Calculated properties

DFT-r2SCAN run on MgWO4 in Pbcn, at 300 K finished: κ_L = 5.6 W m-1 K-1, lattice contribution to thermal conductivity in the isotopically pure limit = 5.7 W m-1 K-1, phonon thermal conductivity κ_ph in grains of size 100 nm = 4.0 W m-1 K-1, lattice thermal diffusivity α_L = 2.1 mm²/s, constant-volume volumetric heat capacity ρc_v = 2.70 MJ/(m³ K), heat-capacity-weighted anharmonic linewidth (% of frequency) = 1.9
DFT-r2SCAN run on CaMg3O4 in Pmmm finished: low-frequency dielectric constant = 16.6
DFT-r2SCAN run on Li3LaAs2 in P-3m1, at 300 kelvin finished: 100 × F_cubic/F_harmonic at classical thermal displacements = 18, four-phonon scattering as a percentage of all scattering of heat-carrying phonons = 16, tunnelling contribution as a percentage of thermal conductivity = 5
r²SCAN with spin–orbit coupling run on HoPdBi in F-43m, electrons (remark: The undoped crystal's own electrons and holes change the coefficient by 10 μV/K or more up to 10¹⁹ per cm³ at 300 K, up to 10²⁰ at 600 K and up to 10²⁰ at 900 K, and the second set's often at heavier doping and lower temperature too. Those values hang on the gap, and on giving electrons and holes the same relaxation time. In the DFT code and without spin-orbit coupling, HSE06 gives these bands a gap of 0.15 eV) finished: absolute Seebeck coefficient S(T = 900 K) at doping level N = 1e+18 cm⁻³ = -44 μV K⁻¹, absolute Seebeck coefficient S(T = 900 K) at doping level N = 1e+19 cm⁻³ = -59 μV K⁻¹, absolute Seebeck coefficient S(T = 900 K) at doping level N = 1e+20 cm⁻³ = -164 μV K⁻¹, absolute Seebeck coefficient S(T = 900 K) at doping level N = 1e+21 cm⁻³ = -134 μV K⁻¹
r²SCAN+rVV10 run on Sc4Te5S in C2/m, at 300 K finished: wavenumber below which vibrational modes carry 50% of the heat current = 39 1/cm, wavenumber below which vibrational modes carry 90% of the heat current = 83 1/cm
DFT-r2SCAN run on Li3Zn2SbO6 in C2/m finished: frequency of the most intense IR-active phonon = 324 1/cm, maximum IR mode intensity = 1485 km/mol, combined IR intensity of all vibrational modes = 7254 km/mol, highest polar longitudinal optical phonon frequency = 682 1/cm
r²SCAN+rVV10 run on CdBe4Te5 in I-4m2 finished: heat of formation = -0.44 eV per atom
DFT-r2SCAN run on post-perovskite CaRhO3 finished: mean phonon frequency = 356 1/cm, first-moment Debye temperature = 682 K, widest phononic band gap = 0 1/cm, energy of zero-point lattice vibrations = 66.1 meV per atom, specific heat at constant volume at 298 K = 0.504 J g⁻¹ K⁻¹ [measured: Debye temperature = 524 K (calorimetric, heat capacity)]
DFT-r2SCAN run on caesium niobate (CsNbO3) in P21/c, at 600 kelvin finished: median group velocity of heat-carrying phonons along the direction of lowest thermal conductivity = 0.97 km/s, median heat-carrier lifetime in the least thermally conductive direction = 2.5 ps
DFT-r2SCAN run on Tl2SnF6 in P-3m1 finished: specific heat at constant volume at 298 K = 0.310 J g⁻¹ K⁻¹
DFT-r2SCAN run on KBiO2 in C2/c finished: lattice vibrational free energy at 50 K = 43 meV per atom, lattice vibrational free energy at 100 K = 39 meV per atom, lattice vibrational free energy at 200 K = 21 meV per atom, lattice vibrational free energy at 298 K = -6 meV per atom, lattice vibrational free energy at 600 K = -130 meV per atom, lattice vibrational free energy at 1000 K = -352 meV per atom
DFT-HSE06 run on LiZnPO4·H2O in Pna21 finished: ε_∞ = 2.38, refractive index (RI) = 1.54, double refraction = 0.025, reflectance R (hν < E_g) = 0.046, α_e = 8.04 Å³ per formula unit
r²SCAN+U run on rosiaite-type manganese antimonate finished: mean Mn on-site force constant = 92 N/m, mean Sb on-site force constant = 602 N/m, mean O on-site force constant = 237 N/m
r²SCAN with spin–orbit coupling run on Cu2MgSiSe2S2 in C2 finished: intrinsic Seebeck coefficient at 900 K = -668 μV K⁻¹
HSE06 with spin–orbit coupling run on K2P2S6 in Immm, electrons finished: absolute Seebeck coefficient S(T = 300 K) at doping level N = 1e+18 cm⁻³ = -550 μV K⁻¹, absolute Seebeck coefficient S(T = 300 K) at doping level N = 1e+19 cm⁻³ = -354 μV K⁻¹, absolute Seebeck coefficient S(T = 300 K) at doping level N = 1e+20 cm⁻³ = -171 μV K⁻¹, absolute Seebeck coefficient S(T = 300 K) at doping level N = 1e+21 cm⁻³ = -44 μV K⁻¹
r²SCAN+U run on CrSiF6 in P-1, at 300 kelvin finished: frequency ω at which the normalized cumulative κ_L of 100 nm grains reaches 50% = 73 1/cm, frequency ω at which the normalized cumulative κ_L of 100 nm grains reaches 90% = 419 1/cm
DFT-r2SCAN run on LaZn5 in P6/mmm finished: phonon cut-off frequency ν_max = 230 1/cm, mean phonon frequency = 126 1/cm, first-moment Debye temperature = 242 K, widest phononic band gap = 0 1/cm, energy of zero-point lattice vibrations = 23.4 meV per atom, specific heat at constant volume at 298 K = 0.311 J g⁻¹ K⁻¹
r²SCAN+U run on TlCoF3 in Pm-3m finished: lattice vibrational free energy at 50 K = 35 meV per atom, lattice vibrational free energy at 100 K = 31 meV per atom, lattice vibrational free energy at 200 K = 12 meV per atom, lattice vibrational free energy at 298 K = -17 meV per atom, lattice vibrational free energy at 600 K = -148 meV per atom, lattice vibrational free energy at 1000 K = -381 meV per atom
r²SCAN with spin–orbit coupling run on BaSrGe in Pnma, n-type conduction (remark: The undoped crystal's own electrons and holes change the coefficient by 10 μV/K or more up to 10¹⁸ per cm³ at 300 K, up to 10¹⁹ at 600 K and up to 10¹⁹ at 900 K, and the second set's often at heavier doping and lower temperature too. Those values hang on the gap, and on giving electrons and holes the same relaxation time. r2SCAN usually makes a gap too narrow. HSE06 gives these bands a gap of 0.36 eV) finished: absolute Seebeck coefficient S(T = 600 K) at doping level N = 1e+18 cm⁻³ = -80 μV K⁻¹, absolute Seebeck coefficient S(T = 600 K) at doping level N = 1e+19 cm⁻³ = -192 μV K⁻¹, absolute Seebeck coefficient S(T = 600 K) at doping level N = 1e+20 cm⁻³ = -91 μV K⁻¹
DFT-r2SCAN run on BaPtSbO6 in P312 (remark: may be too low, without LO-TO splitting) finished: phonon cut-off frequency ν_max = 671 1/cm
DFT-r2SCAN run on Ru4Si3 in Pnma, at 600 kelvin finished: median phonon mean free path for heat conduction = 9.4 nm, v_median of heat-carrying phonons = 3.1 km/s, median heat-carrier lifetime = 2.6 ps
DFT-r2SCAN run on ordered Ga0.5Al0.5N in P3m1, at 600 kelvin finished: κ_L = 74 W m-1 K-1, lattice contribution to thermal conductivity in the isotopically pure limit = 76 W m-1 K-1, phonon thermal conductivity κ_ph in grains of size 100 nm = 32 W m-1 K-1, lattice thermal diffusivity α_L = 22 mm²/s, constant-volume volumetric heat capacity ρc_v = 3.36 MJ/(m³ K), heat-capacity-weighted anharmonic linewidth (% of frequency) = 0.74
r²SCAN+rVV10 run on SrCaMgSbP in Cmc21 finished: √⟨u_a²⟩ of Sr at 298 K = 0.098 Å, r.m.s. amplitude of vibration of strontium parallel to the b axis at 298 K = 0.105 Å, root-mean-square displacement of strontium along the c axis at 298 K = 0.124 Å, √⟨u_a²⟩ of Ca at 298 K = 0.096 Å, r.m.s. amplitude of vibration of calcium parallel to the b axis at 298 K = 0.118 Å, root-mean-square displacement of calcium along the c axis at 298 K = 0.096 Å
r²SCAN+rVV10 run on phosphoric acid (H3PO4) in P21/c (remark: without LO-TO splitting) finished: maximum zone-center phonon frequency (no LO-TO splitting) = 3475 1/cm